Q: What does AM05 give for Sn4SSeTe2 in R-3m (P = 3 GPa)?
A: The cell volume per atom is 26.5 Å^3/atom.

Q: What does PET-MAD-S 1.6+D3(BJ) (machine-learned potential) give for LuAt3 in Cmcm?
A: The cell volume per atom is 40.1 Å^3/atom.

Q: What does SevenNet-0 (machine-learned potential) give for Ba2ScFeO6 in Fm-3m (remark: not the ground state)?
A: The cell volume per atom is 13.3 Å^3/atom.

Task: estimate the LAK result for La4P3Se in I4/mmm.
Answer: cell volume per atom 28.9 Å^3/atom

Task: estimate the r²SCAN+D3(BJ) result for AgAuN4Te2 in P-1 (uniaxial [010] strain of +0.75%).
Answer: cell volume per atom 26.2 Å^3/atom

Task: estimate the DFT (PBEsol) result for AlB2P3 in P3m1.
Answer: cell volume per atom 14.2 Å^3/atom

Q: What does DFT (r2SCAN) give for RuAuSn4 in P4/mmm?
A: The cell volume per atom is 22.8 Å^3/atom.

Q: What does DFT (PBEsol) give for LaCdSi in Cmcm?
A: The cell volume per atom is 24.1 Å^3/atom.

As measured, AgBr (Fm-3m) has a volume of 24.07 Å³/atom (diffraction).
Q: What does DFT (PBEsol) give for B3 AgBr?
A: The cell volume per atom is 28.9 Å^3/atom.

In the lab, KYS2 (R-3m) shows a volume of 25.54 Å³/atom (293 K, diffraction).
Q: What does PET-MAD-S 1.6+D3(BJ) (machine-learned potential) give for KYS2 in P-3m1?
A: The cell volume per atom is 25.8 Å^3/atom.

Q: What does rSCAN give for CaY2SnO in P4/mmm?
A: The cell volume per atom is 21.7 Å^3/atom.

Q: What does r²SCAN+D3(BJ)-ATM give for In5Ga2P5As2 in R3m (P = 3 GPa)?
A: The cell volume per atom is 23.7 Å^3/atom.

Task: estimate the DFT-LDA result for La3ScS in Pm-3m.
Answer: cell volume per atom 32.1 Å^3/atom

Q: What does SevenNet-0 (machine-learned potential) give for Ta5TiCN5 in P3m1?
A: The cell volume per atom is 10.9 Å^3/atom.

Experimentally, NbSe2 (P-6m2) has a volume of 21.56 Å³/atom (diffraction).
Q: What does HSE06+D3(BJ) give for NbSe2 in P63/mmc?
A: The cell volume per atom is 19.8 Å^3/atom.

Q: What does rVV10 give for Tl3SeCl in C2/m?
A: The cell volume per atom is 32.8 Å^3/atom.